We ran DFT-PBEsol on CrScMg2O6 [C2/m, #12] and found that its total magnetic moment per atom is 0.10 Bohr magnetons per atom. We ran vdW-DF2 on TiTa2MoO6 [R3] and found that its total magnetic moment per atom is 0.19 Bohr magnetons per atom. We ran PBEsol+SOC on CoMnGe [P-62m, #189] and found that its total magnetic moment per atom is 1.27 Bohr magnetons per atom. In experiments on CoMnGe (Pnma), the net moment is 1.29 μB/atom. We ran hybrid DFT (HSE06) on GaCoRuV [P4mm, #99] and found that its total magnetic moment per atom is 0.29 Bohr magnetons per atom. When GaCoRuV (alloy, Pm-3m) is measured, the saturation moment per atom is 0.21 μB (5 K, VSM magnetisation isotherm up to 40 kOe). We ran vdW-DF-C09 on NiIrCrTa [Pmmm, #47] and found that its total magnetic moment per atom is 0.03 Bohr magnetons per atom. We ran DFT-PBEsol on GaMnPd2 [Fm-3m, #225] and found that its total magnetic moment per atom is 1.00 Bohr magnetons per atom. When L12 Pt3Fe is calculated with SCAN+rVV10 (remark: not the ground state), the total magnetic moment per atom is 1.13 Bohr magnetons per atom. In experiments on Pt3Fe (disordered fcc, Fm-3m), the saturation moment per atom is 1 μB (disordered by cold working, low temperature). We ran DFT (LDA) on VMgO3 [Cmcm, #63] ((100)-plane biaxial strain: +2.4%, cell clamped out of plane) and found that its total magnetic moment per atom is 0.20 Bohr magnetons per atom. We ran vdW-DF-cx on Mn2Co3NiAu2N [Fmm2] (-2.25% biaxial strain in the (001) plane) and found that its total magnetic moment per atom is 1.13 Bohr magnetons per atom. When Ni8Pt2Co [C2/m, #12] (under biaxial strain of -0.5% in the (010) plane) is calculated with DFT (r2SCAN), the total magnetic moment per atom is 0.76 Bohr magnetons per atom. We ran HSE03 on GaRuF6 [R-3, #148] and found that its total magnetic moment per atom is 0.12 Bohr magnetons per atom. We ran DFT (LDA) on CrKF6 [R-3, #148] (FM configuration) and found that its total magnetic moment per atom is 0.12 Bohr magnetons per atom. We ran DFT (r2SCAN) on Fe7Sn [I4/mmm] and found that its total magnetic moment per atom is 2.21 Bohr magnetons per atom. We ran rVV10 on MoNbHfS6 [R3, #146] (remark: not the ground state) and found that its total magnetic moment per atom is 0.16 Bohr magnetons per atom. When CuCs2H4 [I4/mmm, #139] is calculated with DFT (r2SCAN), the total magnetic moment per atom is 0.14 Bohr magnetons per atom. When a two-dimensional crystal of VCl3 (vanadium trichloride) (fixed TiCl3 cell) is calculated with DFT-PBEsol, the total magnetic moment per atom is 0.50 Bohr magnetons per atom. When RbFeF6 [R-3m] (spins parallel) is calculated with DFT (r2SCAN), the total magnetic moment per atom is 0.38 Bohr magnetons per atom. We ran DFT-PBEsol on RhMn2Se4 [C2/m, #12] (FM configuration) and found that its total magnetic moment per atom is 0.78 Bohr magnetons per atom. We ran MS1 on Cu3WTi4 [P4/mmm, #123] and found that its total magnetic moment per atom is 0.30 Bohr magnetons per atom. When CuSmO3 [Pm-3m, #221] is calculated with PBEsol+SOC, the total magnetic moment per atom is 0.97 Bohr magnetons per atom. We ran DFT (LDA) on Au9MnTa2 [P4/mmm, #123] and found that its total magnetic moment per atom is 0.37 Bohr magnetons per atom. When RuPd2Pt6 [Immm] is calculated with DFT (r2SCAN) (remark: doubtful: the run may have ended in a false, metastable or unconverged electronic or spin state), the total magnetic moment per atom is 0.00 Bohr magnetons per atom. We ran hybrid DFT (HSE06) on Fe5Co [Amm2, #38] (+2.4% [100] uniaxial strain) and found that its total magnetic moment per atom is 2.64 Bohr magnetons per atom. We ran v2-sregTM on Co7Mo6 [R-3m, #166] and found that its total magnetic moment per atom is 0.28 Bohr magnetons per atom.